First-principles data

- LaBi<sub>3</sub>Fe<sub>4</sub>O<sub>12</sub> (space group R3, rhombohedral): r2SCAN+U net moment 0.00 μB per atom
- CsBF<sub>4</sub> (space group Pnma, orthorhombic): GGA-PBEsol theoretical least direct gap 7.81 eV
- Lu<sub>2</sub>Fe<sub>3</sub>Si (space group P6<sub>3</sub>/mmc, hexagonal): r²SCAN largest atomic moment 2.43 μB, magnetisation 0.00 T, size of the spin polarisation at Fermi level 0.0 %, lead of parallel spins over the best other order -87 meV per magnetic atom
- CdFeF<sub>4</sub> (space group C2/c, monoclinic): r2SCAN+U (remark: the magnetic order is undecided) largest atomic moment 3.45 μB, magnetisation 0.62 T, lead of parallel spins over the best other order 0.0 meV per magnetic atom
- Li<sub>3</sub>SbS<sub>4</sub> (space group P-43m, cubic): HSE energy of formation -0.88 eV per atom
- CuBr<sub>2</sub> (space group C2/m, monoclinic): r2SCAN+rVV10 largest atomic moment 0.47 μB, magnetisation 0.00 T, lead of parallel spins over the best other order -27 meV per magnetic atom [experiment: ordered moment 0.39 μB (for Cu, at 1.8 K, by neutron diffraction, on a powder)]
- Y<sub>12</sub>Ni<sub>6</sub>In (space group Im-3, cubic): r²SCAN largest atomic moment 0.09 μB, magnetisation 0.05 T, size of the spin polarisation at Fermi level 6 %, lead of parallel spins over the best other order 5.7 meV per magnetic atom
- MnO<sub>3</sub> (space group Pm-3m, cubic), nonmagnetic calculation: r2SCAN+U shear modulus 113 GPa, Young's modulus 288 GPa